MACE-MPA-0 (machine-learned potential) gives the (0001) facet of hcp Cd (P6_3/mmc, #194) (thickness t = 22.6 Å) a surface energy of 0.21 J/m². Experimentally, Cd (phase not stated) has a mean surface energy of 0.67 J/m² (573 K). PBEsol predicts that HfGeSi4N8 (Pm, #6) (remark: doubtful) has an energy of formation of -1.06 eV per atom. MACE-MPA-0 (machine-learned potential) predicts that CaMgO4 (P2_1/c, #14) (remark: without LO-TO splitting) has a top optical phonon of 811 cm⁻¹. r²SCAN gives the (100) facet of TaNbN (P4/nmm, #129) (thickness t = 4.7 Å) a work function of 3.79 eV. r²SCAN predicts that a two-dimensional crystal of MnBiSbTe4 (R3m, #160) (2L) has an electron affinity of 3.94 eV. PBEsol predicts that a (11-20) film of AlB2 (about 8 Å thick, with W for the outermost Al) has a density of states within about 0.2 eV of the Fermi level of 0.237 states/eV per atom. PW91 predicts that As substituting for Si in CsCl-type RuSi (Pm-3m) (1 in 16) has a density of states within about 0.4 eV of the Fermi level of 0.192 states/eV per atom. HSE06 predicts that the (010) facet of Ge2STe (Cm, #8) (thickness t = 11.9 Å) has an ionization potential of 5.01 eV. revPBE predicts that a neutral vacant aluminum site (Va(Al)) in Ga2AlAsSb2 (P3m1, #156) (relative to the pure elements, supercell of 24 atoms) (remark: doubtful: it includes the strain energy of another functional's geometry) has a defect formation energy of 1.83 eV. PBE gives a lutetium-on-scandium substitution (Lu(Sc)) in C15 ScNi2 (sublattice concentration 1/8) a lattice constant a of 6.940 Å, a mean distance from the doped site to its 16 nearest neighbours of 2.931 Å and a change in volume per atom of 0.960 %. PBEsol gives Fe2O3 (R-3c, #167) a volume of 8.6 Å³ per atom. Experimentally, it has a volume of 10.06 Å³/atom (diffraction). LDA gives ZrWMo2Se2Te6 (Pm, #6) (remark: doubtful: it includes the strain energy of another functional's geometry) an energy of formation of -0.41 eV per atom.